DFT results

CoAg$_{2}$Al$_{5}$ intermetallic (space group P$\bar{3}$m1), ε_[0001] = +0.8%, uniaxial by EAM (force field) (remark: doubtful: it relaxed to a cell whose proportions differ from the given one's by over 8%) -> volume per atom 16.1 Å3/atom
MgZnGe$_{2}$O$_{4}$ (space group Pm), Pm-ordered, unlike-pair fraction 58% by DFT (PBEsol) -> volume per atom 13.5 Å3/atom
CdZnS$_{2}$ (cadmium zinc sulfide) (space group P$\bar{4}$m2), ε_[110] = +2%, uniaxial by DFT (PBE) -> volume per atom 23.0 Å3/atom
L12 Cu$_{3}$Ag, ε$_{biax}$ = -2% in the (001) plane by DFT (PBEsol) -> volume per atom 12.5 Å3/atom
PbTiO$_{3}$ (lead titanium oxide) (space group R3m) by PET-OMAD-S (machine-learned potential) -> volume per atom 12.3 Å3/atom; vs experiment: PbTiO3 (P4mm): volume = 12.63 Å³/atom (diffraction)
Sc3Ta2 (space group P3m1) by DFT (PBEsol) -> volume per atom 20.4 Å3/atom
Hf3TaNb2C6 (space group P-3m1), +1.2% biaxial strain in the (11-20) plane by DFT (PBE) -> volume per atom 12.1 Å3/atom
MoCo2 (space group Fd-3m), -0.75% uniaxial strain along [001] by EAM (force field) -> volume per atom 13.0 Å3/atom
AlBN2 (space group Cm), -1.6% biaxial strain in the (100) plane by DFT (PBEsol) -> volume per atom 8.8 Å3/atom
TaSi$_{3}$C$_{4}$ (space group Pm) by DFT (PBEsol) -> volume per atom 15.5 Å3/atom
zinc-blende BeS (space group F-43m), +1.5% uniaxial strain along [001] by DFT (r2SCAN) -> volume per atom 14.6 Å3/atom
Sc$_{4}$Se$_{3}$S (space group Pm$\bar{3}$m) by DFT (PBE) -> volume per atom 19.8 Å3/atom
orthorhombic WP, ε_[100] = +0.5%, uniaxial by DFT (PBE) -> volume per atom 14.7 Å3/atom; vs experiment: unstrained WP (Pnma): volume = 14.39 Å³/atom (diffraction)
BAlP2 (space group P3m1) by PBEsol+D3(BJ) -> volume per atom 15.4 Å3/atom
TaWGa$_{6}$ intermetallic (space group C2/m) by SevenNet-l3i5 (machine-learned potential) -> volume per atom 15.5 Å3/atom
V$_{2}$CrTa$_{3}$C$_{6}$ (vanadium chromium tantalum carbide) (space group C2/m), ε$_{biax}$ = +2.4% in the (100) plane by PET-OMat-S (machine-learned potential) -> volume per atom 10.5 Å3/atom